Computed values

We ran r2SCAN+rVV10 on Cs3UPu2Se6 (space group C2/m) and found that its net spin moment is 1.08 Bohr magnetons per atom. When Sr2PuRuO6 (space group P21/c) is calculated with r2SCAN+U, the net spin moment is 0.20 Bohr magnetons per atom. We ran r2SCAN meta-GGA on orthorhombic Ti3Pd2Al intermetallic (space group Cmmm) and found that its net spin moment is 0.00 Bohr magnetons per atom. When V3ZnN (space group Cmcm) is calculated with r2SCAN meta-GGA, the net spin moment is 0.00 Bohr magnetons per atom. We ran r2SCAN meta-GGA on VPdPt14 (space group P4/mmm) and found that its net spin moment is 0.01 Bohr magnetons per atom. When trigonal NaMo(SO4)2 (space group P-3) is calculated with r2SCAN+U, the net spin moment is 0.25 Bohr magnetons per atom. We ran r2SCAN+rVV10 on monoclinic barium palladium phosphide Ba3PdP (space group P2_1/c) and found that its net spin moment is 0.15 Bohr magnetons per atom. We ran r2SCAN meta-GGA on rhombohedral barium gadolinium iridium oxide Ba3GdIrO6 (space group R-3c) and found that its net spin moment is 0.00 Bohr magnetons per atom. When Tl2Rh2US6 (space group C2/m) is calculated with r2SCAN meta-GGA, the net spin moment is 0.00 Bohr magnetons per atom. We ran r2SCAN meta-GGA on FeAu4 (space group I4/mmm) and found that its net spin moment is 0.64 Bohr magnetons per atom. Experimentally, FeAu4 (alloy, Fm-3m) has a saturation moment per atom of 0.52 μB (saturation magnetisation at 5 K). We ran r2SCAN meta-GGA on hexagonal Y10PdAl3 intermetallic (space group P6_3/mmc) and found that its net spin moment is 0.16 Bohr magnetons per atom. When orthorhombic barium molybdenum oxide BaMo6O10 (space group Pnma) is calculated with r2SCAN+U, the net spin moment is 0.12 Bohr magnetons per atom. When orthorhombic mercury vanadium sulfide HgVS2 (space group Pmc2_1) is calculated with r2SCAN meta-GGA, the net spin moment is 0.00 Bohr magnetons per atom. When orthorhombic Fe3Rh2Pt3 intermetallic (space group Immm) is calculated with r2SCAN meta-GGA, the net spin moment is 1.53 Bohr magnetons per atom. When orthorhombic V3Rh intermetallic (space group Immm) is calculated with r2SCAN meta-GGA, the net spin moment is 0.00 Bohr magnetons per atom. We ran r2SCAN meta-GGA on Y2Cr4Ge3C3 (space group C2/c) and found that its net spin moment is 0.00 Bohr magnetons per atom. We ran r2SCAN meta-GGA on monoclinic dieuropium trioxide and found that its net spin moment is 2.40 Bohr magnetons per atom. When TaVPt2 (space group P4/mmm) is calculated with r2SCAN meta-GGA, the net spin moment is 0.00 Bohr magnetons per atom. When NbTe2 (space group P63/mmc) is calculated with r2SCAN+rVV10, the net spin moment is 0.30 Bohr magnetons per atom. When rhombohedral Sc8C3N (space group R-3m) is calculated with r2SCAN meta-GGA, the net spin moment is 0.00 Bohr magnetons per atom. We ran r2SCAN+rVV10 on monoclinic C2H8Cl2CuN4 (space group C2/c) and found that its net spin moment is 0.00 Bohr magnetons per atom. We ran r2SCAN+U on monoclinic thallium copper ruthenium fluoride Tl2Cu3RuF12 (space group C2/m) and found that its net spin moment is 0.17 Bohr magnetons per atom. We ran r2SCAN+U on monoclinic zinc vanadium oxide ZnV2O4 (space group Cm) and found that its net spin moment is 0.00 Bohr magnetons per atom. We ran r2SCAN meta-GGA on monoclinic rubidium nickel neptunium sulfide Rb2Ni2NpS4 (space group C2/m) and found that its net spin moment is 0.11 Bohr magnetons per atom. When tetragonal Ti3FePt12 intermetallic (space group P4/mmm) is calculated with r2SCAN meta-GGA, the net spin moment is 0.00 Bohr magnetons per atom. When tetragonal CoNi2 intermetallic (space group I4/mmm) is calculated with r2SCAN meta-GGA, the net spin moment is 1.09 Bohr magnetons per atom. We ran r2SCAN meta-GGA on RbPuO(AsO4) (space group C2/c) and found that its net spin moment is 0.50 Bohr magnetons per atom. When FeAl2Se4 (space group I-4) is calculated with r2SCAN meta-GGA, the net spin moment is 0.00 Bohr magnetons per atom. When orthorhombic CHCuN7 (space group P2_12_12_1) is calculated with r2SCAN+rVV10, the net spin moment is 0.00 Bohr magnetons per atom. We ran r2SCAN+rVV10 on triclinic C15H13NiS4 (space group P-1) and found that its net spin moment is 0.00 Bohr magnetons per atom. We ran r2SCAN+U on trigonal barium titanium niobium oxide Ba3TiNb2O9 (space group P-3m1) and found that its net spin moment is 0.00 Bohr magnetons per atom. When triclinic strontium silver lead chloride Sr2AgPbCl8 (space group P-1) is calculated with r2SCAN+rVV10, the net spin moment is 0.00 Bohr magnetons per atom.